Computed values

Ge (germanium), (V_Ge + B_Ge) complex, at the measured lattice, charge 0, spin 1/2, about Cs symmetry, nucleus: Ge with 3 Ge at 2.45 to 2.47 Å, with the most spin / r2SCAN on HSE06 geometries (remark: sensitive to the k-mesh; rough, as it's sensitive to the k-mesh; the isotropic part lacks core polarization) / ⁷³Ge isotropic HF parameter a: -168 MHz / uniaxial part (A∥ − A_iso)/2 of the Ge-73 hyperfine tensor: -19.3 MHz
NiO(s) (space group Fm-3m), etch reaction NiO(s) + 2 Hacac(g) → Ni(acac)2(g) + H2O(g) / HSE06-D3(BJ)//r2SCAN+rVV10 (remark: only r2SCAN+rVV10 has a lab check's verdict; another spin state is close in energy) / ΔE_overall per atom removed: 0.63 eV
amorphous In-Zn oxide (In:Zn = 1:3), O atom (bonded to 1 In and 2 Zn; to 1 In and 3 Zn without the defect; 3.06 Å from the defect) at an O vacancy holding two H (charge +2; as one H on metal and a hydroxyl; the missing O was bonded to 3 In and 1 Zn; nearest metals Zn at 2.1 Å, In at 2.1 Å, In at 2.2 Å, In at 2.7 Å and Zn at 2.8 Å) / HSE06 on r2SCAN geometries (remark: such values missed their lab check; a learned potential made the glass) / C_Q(¹⁷O): 4.72 MHz
one Ag atom on free-standing graphene with a six-atom hole (one ring) whose 6 rim atoms each carry one F, where it lands / r2SCAN+rVV10 / net Bader charge of Ag: 0.02 e / Hirshfeld magnetic moment of Ag: 0.86 Bohr magnetons / net magnetic moment (spin): 1 Bohr magnetons / minimum Ag–C distance: 3.00 Å
isolated neutral Xe–Ta atom pair, zero of energy at infinitely separated atoms, lowest electronic state obtained / scalar-relativistic CCSD(T) (remark: not checked against measurements; lacks spin-orbit coupling, which matters here) / interaction energy ΔE_int at 3.25 Å: 0.077 eV / interaction energy ΔE_int at 3.5 Å: 0.017 eV
GaN (gallium mononitride) (space group No. 186), Sn solute atom at an Ga lattice site near the I2 SF on (0001), net charge +1 e / PBEsol on r2SCAN geometries (remark: not checked against measurements) / dopant segregation energy at the site closest to the fault plane, taken from the side of the polar fault with the lower dopant energy, negative values meaning segregation is favored: 0.113 eV / dopant segregation energy at the most favorable site near the fault, taken from the side of the polar fault with the lower dopant energy, negative values meaning segregation is favored: 0.006 eV
bilayer of α-In2Se3-type Ga2Se3 (fourfold side down) sliding from AbBcA BaAcB to AbBcA CbBaC stacking, stacking sequence read from the bottom up, capital letters denote anions / r2SCAN+rVV10 (remark: not checked against measurements; a change to the β form may be easier than sliding) / sliding barrier (out of AbBcA BaAcB stacking): 16.47 meV per unit cell / sliding barrier per area (out of AbBcA BaAcB stacking): 1.334 meV/Å² / sliding barrier (out of AbBcA CbBaC stacking): 14.69 meV per unit cell
gas-phase reaction HfI4 + Si(NH2)(OSiH3)3 → Hf(NH2)I3 + SiI(OSiH3)3, second reactant: a molecular model of an amino group on oxide; surface modeled: silicon oxynitride / ωB97X-D3(BJ) / length of the first reactant's hafnium–iodine bond undergoing reaction: 2.64 Å / Mayer bond order of the reacting Hf-I bond in the first reactant: 1.26 / Hf Hirshfeld charge (first reactant): 0.39 e / second reactant's reacting Si–N bond length: 1.70 Å / Si-N Mayer BO (reacting bond, reactant 2): 1.31 / second reactant's Hirshfeld charge on the reaction-site silicon atom: 0.58 e
pristine Ru(0001), (benzene)(1,3-cyclohexadiene)ruthenium adsorbed on a full inhibitor layer of acetic acid (bound by AcOH → C2H3O2* + ½ H2; 7.6 per nm²), less one molecule per cell,, 1.57 nm² surface unit cell / rev-vdW-DF2//r2SCAN+rVV10 (remark: not checked against measurements) / adsorption energy for molecular (undissociated) adsorption, negative if favorable: -0.45 eV
bare monoclinic WO3(001), ordered monolayer of the phosphonic acid C11H25O3P (R-PO(OH)2 → RPO3H* + H*, R = undecyl, H* on a surface anion), 1.84 molecules per nm², 1 per cell / BEEF-vdW on rev-vdW-DF2 geometries (remark: this kind of calculation missed its lab check; such changes were mostly too negative; protons moved, so the layer isn't quite the equation's product) / vacuum level shift ΔE_vac on coating, excluding band bending: -1.24 eV
O-covered Mo(110) (0.50 ML, threefold sites, 2×1), Hf atom (in Cl3Hf; bonded to 3 Cl, and to 2 O of the surface) of reacted HfCl4 (split into Cl3Hf (on Mo and O) and Cl (on Mo)), at a coverage of 0.89/nm² / RPBE ΔSCF on r2SCAN+rVV10 geometries (remark: its lab check passed, but had no case like this; its calibration, in a metal, may not carry over; other products may be lower; less sure for a transition metal in a compound) / Hf 4f7/2 BE (vs. E_F, one-point calibration to experiment): 16.28 eV
YNi4B (space group No. 191) / RPBE + Boltzmann transport (remark: the same calculation in r2SCAN missed its lab check) / a-axis phonon-limited resistivity at 373 K: 38.4 μΩ cm / electron-phonon resistivity at 373 K along [001]: 13.1 μΩ cm / average electrical resistivity over crystal directions at 373 K, phonon scattering only: 23.4 μΩ cm
gaseous MoCp(CO)2⁻, anion of: dicarbonyl(cyclopentadienyl)molybdenum / ωB97M-V//ωB97X-D3(BJ) / multiplicity of the most stable spin state: 1
CrB-type scandium monosilicide, axis convention c < a < b / r2SCAN / lattice parameter a: 3.992 Å / b lattice parameter: 9.891 Å / lattice constant c: 3.663 Å; vs observed: a = 3.988, b = 9.882, c = 3.659 Å (powder, experimental cell quoted from ICSD 42946, on the paper's own axes)
hydroxylated h-La2O3(0001) (10.0 OH nm⁻²), band of the O-H stretch of weakly hydrogen-bonded OH bonded to three La (one mode per cell), 1.2 nm² supercell / r2SCAN+rVV10 (remark: one of several forms of this termination) / d_avg of the bonds involved in the stretching mode: 0.966 Å / Cartesian spring constant between the bonded atoms along the internuclear axis: 47.6 eV/Å² / d(H···O): 2.23 Å
SiH4 on clean GaAs(110), not dissociated, surface concentration 0.74E14 cm-2 / HSE06-D3//r2SCAN+rVV10 (remark: the same calculation in r2SCAN+rVV10 missed its lab check) / E_ads (negative for stable adsorption): -0.47 eV
gas-phase dissociative ionization e⁻ + AcOnBu → CH3CH2CH2CH2OCO + CH3⁺ + 2 e⁻, parent molecule: butyl acetate / B2GP-PLYP-D3(BJ)//ωB97X-D3(BJ) (remark: this method's mean absolute error is over its lab check's limit) / minimum energy thermochemically required for the reaction at 0 K: 13.68 eV
CH3NH2* on Al/Ni-terminated NiAl(110) / RPBE//rev-vdW-DF2 (remark: the same calculation in rev-vdW-DF2 missed its lab check) / adsorption energy (negative values indicate binding): -0.52 eV / reaction energy to form it from the gases CH4, NH3 and H2: 0.64 eV
rutile SnO2 (space group P42/mnm), Ni on Sn's site, neutral / r2SCAN / nearest-neighbor Ni–O distance (4 O atoms): 1.93 Å / Ni–O bond-stretching stiffness for each of the 4 O atoms closest to Ni: 5.1 eV/Å² / d(Ni–O) for the 5th–6th nearest O atoms: 1.94 Å / Ni–O stretching force constant for the 5th to 6th nearest O atoms: 3.8 eV/Å²
tetragonal (P42/nmc) ZrO2 with Co on 3.12% of the cation sites and compensating vacancies on 1.56% of the O sites, stress-free, one quasi-random Zr31CoO63 cell / HSE06 (remark: not checked against measurements) / pseudocubic lattice parameter, shortest axis: 5.076 Å / intermediate pseudocubic lattice parameter: 5.076 Å / longest cell edge in the pseudocubic setting: 5.188 Å
exchange reaction In(CH3)3(g) + AlH(CH3)2(g) → InH(CH3)2(g) + Al(CH3)3(g) / PBE0-D3(BJ)//ωB97X-D3(BJ) (remark: not checked against measurements) / 298 K reaction enthalpy: -25.3 kJ/mol
amorphous InZnO_x (In/Zn = 2/1), O atom (neighbours Zn at 1.94 Å (which has 4 O), Zn at 2.05 Å (4 O), In at 2.16 Å (6 O), In at 2.33 Å (6 O)), no defects, quench #1 / LAK ΔSCF on r2SCAN geometries (remark: not checked against measurements; a learned potential made the glass) / E_B(O 1s) − ⟨E_B(O 1s, defect-free film)⟩: 0.17 eV
gaseous BF2(py), name: difluoro(pyridine)boron / ωB97M-V//ωB97X-D3(BJ) (remark: not checked against measurements) / AIE: 5.96 eV
hydroxylated (-111) surface of monoclinic ZrO2, with 4.5 bridging OH groups per nm², reaction BuSH → SBu* + H* (by S-H scission; BuSH = butanethiol), 1.33 nm² periodic slab, gas held at 10 Pa / transition-state theory on r2SCAN+rVV10 (remark: this method missed its lab check on sticking probabilities; includes a rearrangement of the surface) / log10 of the attempt frequency for reaction from the adsorbed state in s⁻¹ at 250 °C: 12.9 / lg(k/s⁻¹) for the reaction starting from the adsorbed state, 250 °C: 11.7
aqueous equilibrium [Au(H2O)2]⁺ + C2O4²⁻ ⇌ [Au(C2O4)(H2O)]⁻ + H2O, ligand, in any protonation state: oxalate / LC-ωPBE-D3(BJ)/SMD//B3LYP-D4 with no outer waters (remark: the same calculation in ωB97M-V/SMD missed its lab check; the method's mean absolute error on like measurements is 8.8 log units) / log10 of the stability constant at 25 °C: 9.7
InP (indium monophosphide), V_P center, spin-polarized, total moment 0 μB at charge state +3 and 1 μB at charge state +2 / DD-r2SCAN (remark: one charge is never the lowest (negative U); such values missed their lab check) / vertical emission energy for radiative electron capture at charge state +3: 0.60 eV / optical ionization energy (vertical) for hole detrapping from charge +3: 0.88 eV
Ca5Ge3 (space group No. 140), r2SCAN-optimized geometry / r2SCAN+SOC + Boltzmann transport with a constant mean free path (remark: the same calculation in r2SCAN missed its lab check; the structure isn't fully relaxed; its Fermi surface is small, so slight doping could change this greatly; a component's sign depends on the scattering that is assumed) / low-field ordinary Hall constant at 295 K for a field applied along the a direction (positive if hole-like): 24.5 ×10⁻¹⁰ m³/C / low-field ordinary Hall coefficient R_H at 295 K for B ∥ c: -93.8 ×10⁻¹⁰ m³/C / direction-averaged ordinary low-field Hall coefficient R_H at 295 K (negative for electrons): -14.9 ×10⁻¹⁰ m³/C
the gas-phase dissociative electron attachment e⁻ + OsOF3 → OsF3 + O⁻ / CCSD(T)//ωB97X-D3(BJ) (remark: not checked against measurements; some of this molecule's thresholds have a large triples correction) / minimum energy thermochemically required for the reaction at 0 K: 4.05 eV
amorphous InZnO_x (In/Zn = 1/5), Zn atom (bonded to 4 O; 3.39 Å from the defect) at interstitial H (charge +1; as a hydroxyl; nearest metals Zn at 2.5 Å, Zn at 2.5 Å, Zn at 2.6 Å, Zn at 2.7 Å and Zn at 2.8 Å) / LAK on r2SCAN geometries (remark: such values missed their lab check; a learned potential made the glass; includes a lasting rearrangement of the glass) / electric quadrupole interaction constant C_Q(⁶⁷Zn): -16.5 MHz
vacant O site with 2 N occupying 2 adjacent O sites, near the amorphous SiO2/amorphous InGaZnO4 interface, at a depth of 1.2 Å in amorphous InGaZnO4 from interface 2 / HSE06 (remark: one site in one model) / total spin moment in charge state -1: 1 Bohr magnetons / max. Hirshfeld spin per atom (In, q = -1): 0.29 Bohr magnetons
gaseous hexane, C atom (bonded to 3 H and C; one of 2 alike), gas phase, single molecule / RPBE ΔSCF on r2SCAN+rVV10 geometries / C 1s core ionization energy (vacuum-level reference, calibrated using one measured peak): 290.39 eV / C 1s chemical shift referenced to the carbon atom bonded to 4 H in the free CH4 molecule: -0.45 eV
aqueous oxidation of the Si-H bond of Si(SiH3)(CH3)(OH)-H (a cluster model of silicon with carbon) by H2O2, extra explicit H2O: 3, etchant: 1 mol/L, reaction type: multistep oxidation / LC-ωPBE-D3(BJ)/SMD//B3LYP-D4 (remark: this method missed its lab check; the change with temperature is unreliable) / log10 of the pseudo-first-order Eyring rate constant per bond in s⁻¹ at 80 °C and 1 mol/L etchant: -8.2